Simulation summary

GGA-PBEsol gives Hf2GeSiO8 (C2/m) (remark: doubtful: it includes the strain energy of another functional's geometry) a heat of formation of -2.85 eV atom⁻¹.
As measured, InTe (I4/mcm) has a band gap of 0.22 eV (polycrystal, optical absorption). LDA gives InTe (P6̄m2) (remark: doubtful: the gap is so narrow that the bands may be crossed or inverted) a theoretical VBM–CBM gap of 0.04 eV.
Experiment gives Mo2S3Se (alloy, P63/mmc) an optical gap of 1.79 eV (1 layer, photoluminescence). HSE06@PBE gives Mo₂S₃Se (P3̄m1) a theoretical widest gap in the density of states around EF of 1.052 eV and a theoretical gap between the highest occupied and lowest unoccupied levels of 1.052 eV.
LDA gives P_Ga⁰ (site 1 of 4) in Ga₄AsPSb₂ (Pm) (32-atom host supercell, chemical potentials taken from the elemental phases) (remark: doubtful: it includes the strain energy of another functional's geometry) a formation energy of 1.89 eV.
HSEsol gives Al_As⁰ in WZ AlAs (72-atom supercell) (remark: doubtful) a total spin magnetic moment of the cell of 2 Bohr magnetons and a largest local spin magnetic moment μ_spin of 0.173 Bohr magnetons.
WC predicts that Ga3Al2P4As (Cm) (remark: doubtful: it includes the strain energy of another functional's geometry) has a heat of formation of -0.45 eV atom⁻¹.
GGA-PBEsol predicts that the (11-20) surface of Al2CS (P3m1) (6.9 Å film) has an ionization potential (IP) of 4.95 eV.
r²SCAN+D3(BJ)-ATM gives Te_Cd⁰ (site 2 of 3) in MgCd₃HgTe₅ (Imm2) (30-atom host supercell, chemical potentials taken from the elemental phases) (remark: doubtful: it includes the strain energy of another functional's geometry) a formation energy of 2.27 eV.
PBE0 gives Se_Te (next to 3 Mo) in WMoTe₄ (P6̄m2) (substituted fraction x = 1/16) a theoretical widest gap in the density of states around EF of 1.876 eV and a theoretical gap between the highest occupied and lowest unoccupied levels of 1.876 eV.
rev-vdW-DF2 gives Br_S in galena (PbS) (substituted fraction x = 1/16) (remark: doubtful) a ΔE_sub of 0.16 eV.
rSCAN predicts that a (010) slab of C54 TiGe₂ (Fddd) (t_film = 10.7 Å) (remark: doubtful: it includes the strain energy of another functional's geometry) has a specific surface energy of 1.33 J/m2.
HSE gives Zn_Al in CaLaAlO₄ (I4mm) (substituted fraction x = 1/5) a theoretical widest gap in the density of states around EF of 3.759 eV, a theoretical gap between the highest occupied and lowest unoccupied levels of 0.487 eV, a total spin magnetic moment of the cell of 1 Bohr magnetons and a largest local spin magnetic moment μ_spin of 0.166 Bohr magnetons.